DFT (r2SCAN) predicts that alpha-BiFeO₃ has an atomic volume of 12.4 Å3/atom. Experiment gives it a volume of 12.40 Å³/atom (10 K, diffraction).
DFT (PBEsol) predicts that ScZr2Bi (space group Cmcm) has an atomic volume of 23.5 Å3/atom.